compound & symmetry & functional & result & experiment \\
\hline
wilkmanite (trinickel tetraselenide) & - & r2SCAN+rVV10 & net magnetic moment 0.1 μB per atom & - \\
Th$_2$GdAs$_2$Te & P6$_3$/mmc, #194 & r2SCAN+rVV10 & density 8.93 g/cm³; energy above competing phases 77 meV/atom; cohesive energy 5.80 eV/atom; states at Fermi level 0.60 per eV per atom & - \\
V$_2$MnO$_5$ & C2/c, #15 & r2SCAN+U & lead of parallel spins over the best other order -34 meV per magnetic atom & - \\
MnCuSb2 & P-3m1 & r²SCAN & volume 20 Å³ per atom & - \\
In$_2$BrCl & Amm2, #38 & r²SCAN & electronic permittivity by r2SCAN 6.94 & - \\
RhHf$_5$Ge$_3$ & P6$_3$/mcm, #193 & r²SCAN & density 12.15 g/cm³; energy above competing phases 145 meV/atom; cohesive energy 6.09 eV/atom; states at Fermi level 0.56 per eV per atom & - \\
Mn4TlAs3 & P4/mmm & r²SCAN & largest atomic moment 3.95 μB; magnetisation 0.00 T; lead of parallel spins over the best other order -350 meV per magnetic atom & - \\
VNiPt2 & I4/mmm & r²SCAN & density 15.49 g/cm³; cohesive energy 5.66 eV/atom; states at Fermi level 0.62 per eV per atom & - \\
NiTi$_2$P$_2$ & Pmn2$_1$, #31 & r²SCAN & net magnetic moment 0.0 μB per atom & - \\
Ge$_2$SeS & R3m, #160 & HSE06 & calculated least direct gap 0.73 eV & Ge2SeS (alloy, Pnma): smallest direct gap = 1.38 eV (polarised absorption and photoreflectance) \\
Sn$_2$TlSbO$_8$ & Immm, #71 & r2SCAN+rVV10 & net magnetic moment 0.0 μB per atom & - \\
CdCa$_2$TeO$_6$ & P2$_1$/c, #14 & r²SCAN & density 5.40 g/cm³; energy above competing phases -1 meV/atom; cohesive energy 4.64 eV/atom & - \\
LiFe2Be3 & P63/mmc & PBE & net magnetic moment 0.6 μB per atom & - \\
LuCoZnGa4 & Pmm2 & r²SCAN & calculated band gap 0.0 eV & - \\
CdMg$_3$Ca$_2$N$_4$ & P3m1, #156 & DD-RSH-CAM with spin-orbit coupling & calculated excess of the least direct gap over the band gap by DD-RSH-CAM 0.00 eV & - \\
La3ZrSb5 & P63/mcm & r2SCAN+rVV10 & volume 28 Å³ per atom & - \\